At the PBE level, LiGaSeS [Cm] shows a cell volume per atom of 22.3 Å³ per atom.
According to revPBE+D3(BJ), cubic cerium dioxide has a cell volume per atom of 13.5 Å³ per atom. As measured, it has a volume of 13.18 Å³/atom (298 K, diffraction).
According to MACE-MPA-0 (machine-learned potential), LaYTa2O8 [C2] has a cell volume per atom of 13.3 Å³ per atom.
At the MACE-MPA-0 (machine-learned potential) level, LaNi$_2$SnSi (lanthanum nickel tin silicide) [I4mm] shows a cell volume per atom of 18.8 Å³ per atom.
At the MACE-MPA-0 (machine-learned potential) level, TaVC (tantalum vanadium carbide) [P3m1] shows a cell volume per atom of 12.6 Å³ per atom.
According to EAM (force field), gold [R-3m] has a cell volume per atom of 17.3 Å³ per atom. Experiment gives Au (Fm-3m) a volume of 16.88 Å³/atom (293 K, diffraction).
According to PBE, niccolite (nickel arsenide) has a cell volume per atom of 14.6 Å³ per atom. As measured, NiAs (P63/mmc) has a volume of 14.07 Å³/atom (diffraction).
At the r2SCAN+rVV10 level, InGaS2 [R3m] shows a cell volume per atom of 23.7 Å³ per atom.
According to MACE-MPA-0 (machine-learned potential), intermetallic Mo$_6$PtAl [Pm-3] has a cell volume per atom of 15.7 Å³ per atom.
According to PBE+D3(BJ), ScSbSeTe2 [R3m] has a cell volume per atom of 27.7 Å³ per atom.
According to PET-MAD-S 1.6 (machine-learned potential), Ta$_4$CN$_3$ [Fmm2] has a cell volume per atom of 10.9 Å³ per atom.
At the PBE level, ordered Mg$_{0.5}$Zn$_{0.5}$O [R-3m] shows a cell volume per atom of 9.9 Å³ per atom.
According to r2SCAN, Ba$_3$LaAs$_2$ (barium lanthanum arsenide) [Immm] has a cell volume per atom of 35.6 Å³ per atom.
At the SevenNet-l3i5 (machine-learned potential) level, Nb6Fe7 [R-3m] shows a cell volume per atom of 14.2 Å³ per atom.
At the PET-OMat-S (machine-learned potential) level, ordered Sb$_2$S$_{1.5}$Te$_{1.5}$ [C2/m] (remark: doubtful: it relaxed to a cell whose proportions differ from the given one's by over 8%) shows a cell volume per atom of 31.8 Å³ per atom.
At the MACE-MPA-0 (machine-learned potential) level, intermetallic TiNbRu$_2$ [P4/mmm] shows a cell volume per atom of 15.3 Å³ per atom.
According to PBEsol, PdNiSi2 [Pmc21] has a cell volume per atom of 13.2 Å³ per atom.
According to r2SCAN+rVV10, tin monoxide [Pmn2$_1$] has a cell volume per atom of 18.9 Å³ per atom. When SnO (P4/nmm) is measured, the volume is 17.48 Å³/atom (diffraction).
At the r2SCAN level, zinc blende beryllium selenide shows a cell volume per atom of 17.2 Å³ per atom.
According to PET-OMAD-S (machine-learned potential), cubic strontium disilicide has a cell volume per atom of 22.8 Å³ per atom. In the lab, it shows a volume of 23.04 Å³/atom (diffraction).
At the PBEsol level, C49 titanium disilicide [Cmcm] shows a cell volume per atom of 13.9 Å³ per atom. In the lab, TiSi2 (Fddd) shows a volume of 14.14 Å³/atom (diffraction).
According to PBE, intermetallic W$_2$Mo$_5$ [C2/m] has a cell volume per atom of 15.9 Å³ per atom.
At the PBE+D3(BJ) level, Sn$_2$GeSe$_6$ [C2/m] shows a cell volume per atom of 24.5 Å³ per atom.
At the PBE level, ordered Cd$_{0.25}$Mg$_{0.75}$Se$_{0.5}$Te$_{0.5}$ [Cmm2] shows a cell volume per atom of 31.1 Å³ per atom.
At the SevenNet-0 (machine-learned potential) level, ZrGeSi$_2$N$_4$O$_2$ [P1] shows a cell volume per atom of 14.0 Å³ per atom.
According to PET-OMat-S+D3(BJ) (machine-learned potential), AsPS3 [P21/c] has a cell volume per atom of 21.8 Å³ per atom.
At the PBE+D3(BJ) level, BiSbSe3 [R3m] shows a cell volume per atom of 27.2 Å³ per atom.
At the PET-OMat-S (machine-learned potential) level, InGaB2N4 [I-4] shows a cell volume per atom of 9.1 Å³ per atom.
At the PBE level, hexagonal barium vanadium sulfide shows a cell volume per atom of 22.3 Å³ per atom. Measurements on BaVS3 (P63/mmc) find a volume of 22.06 Å³/atom (diffraction).
At the PBEsol level, diiron arsenide [P4/nmm] shows a cell volume per atom of 12.3 Å³ per atom. In the lab, it shows a volume of 13.10 Å³/atom (diffraction).
According to r2SCAN+D3(BJ)-ATM, ordered Al$_{0.125}$In$_{0.25}$Ga$_{0.625}$As [I-4m2] has a cell volume per atom of 23.9 Å³ per atom.
At the MACE-MPA-0+D3(BJ) (machine-learned potential) level, NaGeI$_3$ [P2$_1$/m] shows a cell volume per atom of 36.2 Å³ per atom.